Simulation summary

r²SCAN+D4 predicts that hcp elemental ruthenium [#194] has a V/N of 13 A^3/atom. In experiments on it, the volume is 13.57 Å³/atom (diffraction).